vdW-DF2 gives inyoite (CaB₃O₃(OH)₅·4H₂O) a volume of 9 Å³/atom. DFT (PBEsol) gives B2 CsI a volume of 46 Å³/atom. In experiments on it, the volume is 47.62 Å³/atom (diffraction). B3LYP predicts that spinel CdFe₂O₄ (based on the r²SCAN + U crystal structure) has a calculated band gap of 3.3 eV. In experiments on it, the band gap is 2.3 eV. HSE06+D3 gives kagome-staircase Ni₃V₂O₈ (remark: D3 may have made this false) a magnetic moment of 0.2 μB/atom.